First-principles data

O4TiV in No. 65 was studied in BLYP, where its density of states within about 0.2 eV of the Fermi energy equals 0.495 states/eV per atom, its spin polarisation near the Fermi level equals 99.84 % and its largest on-site spin moment equals 0.948 μB.
Within DFT-r2SCAN, NaAg2 in Fd-3m is found to have an average volume per atom of 21 Å3/atom. Experiment gives NaAg2 (Fd-3m) a volume of 20.72 Å³/atom (diffraction).
hexagonal cadmium monosulfide was studied in PET-OMat-S (machine-learned potential), where its average volume per atom equals 26 Å3/atom. Experiment gives it a volume of 25.12 Å³/atom (diffraction).
InN4Y3 in No. 65 was studied in r²SCANh, where its calculated E_g^dir equals 1.910 eV.
Within DFT-PBEsol, BiO6Ru2Ti in No. 146 is found to have a density of states within about 0.2 eV of the Fermi energy of 0.698 states/eV per atom.
Within WC, S8Se2Sn4Zr in No. 156 (remark: doubtful: it includes the strain energy of another functional's geometry) is found to have an enthalpy of formation of -0.6 eV per atom.
Within rSCAN, CGeSeSn in No. 160 is found to have a calculated bandgap of 0.0 eV.
AsB2N in No. 156 was studied in DFT-PBEsol, where its average volume per atom equals 10 Å3/atom.
Within DFT-PBE, Zn3GaAlO6 in R3m (+3% uniaxial strain along [0001]) is found to have a CBM effective mass of 0.22 m_e.
Al2Ca in No. 191 (initialized in the P6/mmm phase) was studied in vdW-DF-cx, where its enthalpy of formation equals -0.3 eV per atom. Experiment gives Al2Ca (Fd-3m) a formation enthalpy of -100 kJ/mol.
PbSe2Sn in No. 166 (with the lattice vectors of PbSnS2) was studied in DFT-HSE06 (remark: doubtful: the gap is so narrow that the bands may be crossed or inverted), where its calculated E_g^dir equals 0.124 eV.
Within DFT-PBE, a sheet of BN (+2% biaxial strain in its plane) is found to have an EA of 1.4 eV.